HSE06 run on Zn2TiO4 (Imma) finished: density = 5.312 g/cm³, mean distance to the nearest neighbour = 1.969 Å, lattice constant a = 5.904 Å, lattice constant b = 5.960 Å, lattice constant c = 8.620 Å, mean distance from the Ti site to its 6 nearest neighbours = 1.968 Å [observed: Zn2TiO4 (spinel, Fd-3m): density 5.32 g/cm³ (X-ray density)]
r2SCAN run on B4TiV (P6/mmm), superlattice with a 2 + 2 repeat finished: density = 4.841 g/cm³, mean distance to the nearest neighbour = 1.930 Å, lattice constant a = 3.007 Å, lattice constant c = 12.44 Å, mean distance from Ti to its 12 nearest neighbours = 2.364 Å, mean distance from V to its 12 nearest neighbours = 2.298 Å
r2SCAN run on MoRh (P-6m2) finished: density = 11.37 g/cm³, mean distance to the nearest neighbour = 2.724 Å, lattice constant a = 2.754 Å, lattice constant c = 4.423 Å, mean distance from the Rh site to its 12 nearest neighbours = 2.739 Å
r2SCAN run on NSi2Sr6 (Fm-3m) finished: density = 3.606 g/cm³, mean distance to the nearest neighbour = 2.752 Å, lattice constant a = 10.31 Å, mean distance from the Sr site to its first shell of neighbours = 2.496 Å
r2SCAN run on ClH2S2Y (P2_1/m) finished: density = 2.773 g/cm³, mean distance to the nearest neighbour = 1.820 Å, lattice constant a = 7.551 Å, lattice constant b = 3.885 Å, lattice constant c = 8.008 Å, β of the conventional cell = 103.9 °
r2SCAN run on Co4Ga6NiPt (I4/mmm) finished: density = 10.32 g/cm³, mean distance to the nearest neighbour = 2.492 Å, lattice constant a = 3.883 Å, lattice constant c = 19.39 Å, mean distance from Ni to its 14 nearest neighbours = 2.766 Å, mean distance from Pt to its 14 nearest neighbours = 2.770 Å
r2SCAN run on AuPdZn (I4mm) finished: density = 13.43 g/cm³, mean distance to the nearest neighbour = 2.628 Å
r2SCAN run on Hg3S2Se (R3m) finished: density = 7.580 g/cm³, mean distance to the nearest neighbour = 2.584 Å, lattice constant a = 4.250 Å, lattice constant c = 31.29 Å, mean distance from the Hg site to its 4 nearest neighbours = 2.605 Å
r2SCAN run on NbSc2Se8Ta (C2) finished: density = 5.939 g/cm³, mean distance to the nearest neighbour = 2.550 Å, lattice constant a = 7.927 Å, lattice constant b = 13.82 Å, lattice constant c = 6.340 Å, β of the conventional cell = 126.7 °
HSE06 run on Ca2PH (P-3m1) finished: density = 1.927 g/cm³, mean distance to the nearest neighbour = 2.838 Å, lattice constant a = 4.044 Å, lattice constant c = 6.823 Å, mean distance from the P site to its 6 nearest neighbours = 2.780 Å
r2SCAN run on C2MoZr (P6_3/mmc) finished: density = 7.675 g/cm³, mean distance to the nearest neighbour = 2.231 Å, lattice constant a = 3.151 Å, lattice constant c = 10.63 Å, mean distance from the Zr site to its 6 nearest neighbours = 2.299 Å
HSE06 run on BaMgS2O8 (P-3m1) finished: density = 3.462 g/cm³, mean distance to the nearest neighbour = 1.628 Å, lattice constant a = 5.143 Å, lattice constant c = 7.408 Å, mean distance from the Ba site to its 6 nearest neighbours = 2.878 Å
r2SCAN run on Fe3ScTaTi (I4/mmm) finished: density = 8.819 g/cm³, mean distance to the nearest neighbour = 2.572 Å, lattice constant a = 4.261 Å, lattice constant c = 18.30 Å, mean distance from Ti to its 8 nearest neighbours = 2.574 Å, mean distance from Ta to its 8 nearest neighbours = 2.573 Å
r2SCAN run on K2CaI2Br2 (Cm) finished: density = 3.338 g/cm³, mean distance to the nearest neighbour = 3.100 Å, lattice constant a = 14.56 Å, lattice constant b = 4.468 Å, lattice constant c = 9.349 Å, β of the conventional cell = 119.6 °
HSE06 run on Ag2BeSnTe4 (I-4) finished: density = 5.848 g/cm³, mean distance to the nearest neighbour = 2.580 Å, lattice constant a = 6.352 Å, lattice constant c = 12.02 Å, mean distance from Te to its nearest neighbour = 2.450 Å
HSE06 run on cubic trisodium antimonide (Fm-3m), -1% axial strain in the [001] direction finished: density = 3.063 g/cm³, mean distance to the nearest neighbour = 3.226 Å, shortest distance from Sb to its first shell of neighbours = 3.226 Å, longest distance from Sb to its first shell of neighbours = 3.226 Å, mean transverse strain = 0.447 % [observed: unstrained Na3Sb (hexagonal, P63/mmc): density 2.68 g/cm³ (calculated from X-ray cell)]
r2SCAN run on BiBr2I4K2Tl (P1) finished: density = 4.283 g/cm³, mean distance to the nearest neighbour = 3.098 Å, lattice constant a = 8.197 Å, lattice constant b = 8.427 Å, lattice constant c = 8.752 Å, mean distance from the K site to its 6 nearest neighbours = 3.512 Å
r2SCAN run on Cd4GaZn (P4/mmm) finished: density = 8.079 g/cm³, mean distance to the nearest neighbour = 2.979 Å, lattice constant a = 3.054 Å, lattice constant c = 12.89 Å, mean distance from the Cd site to its first shell of neighbours = 3.100 Å
r2SCAN run on Cu2NiPt (P4/mmm) finished: density = 12.92 g/cm³, mean distance to the nearest neighbour = 2.574 Å, lattice constant a = 3.640 Å, lattice constant c = 3.693 Å, mean distance from the Pt site to its 12 nearest neighbours = 2.587 Å
r2SCAN run on AuIrMnPt (Pmmm) (remark: not the ground state) finished: density = 17.49 g/cm³, mean distance to the nearest neighbour = 2.765 Å, lattice constant a = 3.877 Å, lattice constant b = 3.944 Å, lattice constant c = 3.970 Å, mean distance from the Mn site to its 12 nearest neighbours = 2.779 Å
r2SCAN run on Hf4PtCo (P4/mmm) finished: density = 14.40 g/cm³, mean distance to the nearest neighbour = 2.819 Å, lattice constant a = 3.245 Å, lattice constant c = 10.60 Å, mean distance from the Co site to its 8 nearest neighbours = 2.783 Å
PBEsol run on BaZn2Ge2 (I4/mmm) finished: density = 6.563 g/cm³, mean distance to the nearest neighbour = 2.750 Å, lattice constant a = 4.498 Å, lattice constant c = 10.34 Å, mean distance from the Zn site to its 4 nearest neighbours = 2.599 Å [observed: a = 4.527, c = 10.555 Å (X-ray diffraction)]
r2SCAN run on Al6As3PSb2 (P-4m2) finished: density = 3.733 g/cm³, mean distance to the nearest neighbour = 2.490 Å, lattice constant a = 4.107 Å, lattice constant c = 17.43 Å, mean distance from the Al site to its 4 nearest neighbours = 2.518 Å
r2SCAN run on GeSi3TaW (Amm2) finished: density = 10.07 g/cm³, mean distance to the nearest neighbour = 2.650 Å, lattice constant a = 4.623 Å, lattice constant b = 4.626 Å, lattice constant c = 8.044 Å, mean distance from the Ta site to its 10 nearest neighbours = 2.670 Å